First-principles data

When Na4Ag3Cl7 [#166] (gap: HSE06) is calculated with the Bethe-Salpeter equation (on r2SCAN's bands), the binding energy of the lowest singlet exciton by the Bethe-Salpeter equation is 0.511 eV, the separation of the lowest singlet from the first that isn't dark is 448 meV and the height of the lowest singlet exciton above the lowest triplet is 42.3 meV.

We ran the Bethe-Salpeter equation (on r2SCAN's bands) on Li5GaO4 [#59] (gap: HSE06) and found that its binding energy of the lowest singlet exciton by the Bethe-Salpeter equation is 0.812 eV, its height of the first bright exciton above the lowest singlet is 0.000 meV, its total oscillator strength of the first bright exciton is 2.08 per nm³ and its height of the lowest singlet exciton above the lowest triplet is 301.7 meV.

We ran the Bethe-Salpeter equation (on r2SCAN's bands) on SrTaO2N [Pmc21] and found that its binding energy of the lowest singlet exciton by the Bethe-Salpeter equation is 0.207 eV and its separation of the lowest singlet from the first that isn't dark is 183 meV.

We ran the Bethe-Salpeter equation (on r2SCAN's bands) on BaSrHg2O4 [#166] and found that its binding energy of the lowest singlet exciton by the Bethe-Salpeter equation is 0.981 eV and its height of the lowest singlet exciton above the lowest triplet is 385.2 meV.

When LiF (gap: HSE06) is calculated with the Bethe-Salpeter equation (on r2SCAN's bands), the binding energy of the lowest singlet exciton by the Bethe-Salpeter equation is 2.348 eV, the height of the first bright exciton above the lowest singlet is 0.000 meV, the separation of the lowest singlet from the first that isn't dark is 0.000 meV, the total oscillator strength of the first bright exciton is 29.82 per nm³, the best-polarised oscillator strength of the first bright exciton is 29.8 per nm³ and the height of the lowest singlet exciton above the lowest triplet is 398.9 meV. Measurements on it find an exciton binding of 1.6 eV (an estimate from experimental data aided by calculation).

When LuAl(BO3)2 [#148] (gap: G0W0) is calculated with the Bethe-Salpeter equation (on r2SCAN's bands), the binding energy of the lowest singlet exciton by the Bethe-Salpeter equation is 2.795 eV, the height of the first bright exciton above the lowest singlet is 226 meV, the separation of the lowest singlet from the first that isn't dark is 111 meV, the total oscillator strength of the first bright exciton is 0.18 per nm³, the best-polarised oscillator strength of the first bright exciton is 0.3 per nm³ and the height of the lowest singlet exciton above the lowest triplet is 347.2 meV.

We ran the Bethe-Salpeter equation (on r2SCAN's bands) on KSiF5·H2O [#8] (gap: HSE06) and found that its binding energy of the lowest singlet exciton by the Bethe-Salpeter equation is 1.606 eV, its height of the first bright exciton above the lowest singlet is 0.000 meV, its total oscillator strength of the first bright exciton is 0.15 per nm³, its best-polarised oscillator strength of the first bright exciton is 0.4 per nm³ and its height of the lowest singlet exciton above the lowest triplet is 338.5 meV.

We ran the Bethe-Salpeter equation (on r2SCAN's bands) on Li3NbO4 [#31] and found that its binding energy of the lowest singlet exciton by the Bethe-Salpeter equation is 2.545 eV, its height of the first bright exciton above the lowest singlet is 155 meV, its separation of the lowest singlet from the first that isn't dark is 32 meV, its total oscillator strength of the first bright exciton is 0.15 per nm³, its best-polarised oscillator strength of the first bright exciton is 0.5 per nm³ and its height of the lowest singlet exciton above the lowest triplet is 434.1 meV.

We ran the Bethe-Salpeter equation (on r2SCAN's bands) on Cs2SiF6 [#225] and found that its binding energy of the lowest singlet exciton by the Bethe-Salpeter equation is 1.707 eV, its height of the first bright exciton above the lowest singlet is 460 meV, its total oscillator strength of the first bright exciton is 7.74 per nm³, its best-polarised oscillator strength of the first bright exciton is 7.7 per nm³ and its height of the lowest singlet exciton above the lowest triplet is 212.6 meV.

When LuYCl6 [#146] is calculated with the Bethe-Salpeter equation (on r2SCAN's bands), the binding energy of the lowest singlet exciton by the Bethe-Salpeter equation is 1.865 eV, the height of the first bright exciton above the lowest singlet is 0.000 meV, the separation of the lowest singlet from the first that isn't dark is 0.000 meV, the total oscillator strength of the first bright exciton is 0.12 per nm³, the best-polarised oscillator strength of the first bright exciton is 0.3 per nm³ and the height of the lowest singlet exciton above the lowest triplet is 270.9 meV.

When Cs2PbF6 [#164] is calculated with the Bethe-Salpeter equation (on r2SCAN's bands), the binding energy of the lowest singlet exciton by the Bethe-Salpeter equation is 2.702 eV, the height of the first bright exciton above the lowest singlet is 439 meV, the total oscillator strength of the first bright exciton is 0.60 per nm³, the best-polarised oscillator strength of the first bright exciton is 1.8 per nm³ and the height of the lowest singlet exciton above the lowest triplet is 719.0 meV.

We ran the Bethe-Salpeter equation (on r2SCAN's bands) on AsCl5 [#59] (gap: HSE06) and found that its binding energy of the lowest singlet exciton by the Bethe-Salpeter equation is 1.626 eV, its height of the first bright exciton above the lowest singlet is 791 meV, its total oscillator strength of the first bright exciton is 0.34 per nm³, its best-polarised oscillator strength of the first bright exciton is 1.0 per nm³ and its height of the lowest singlet exciton above the lowest triplet is 314.2 meV.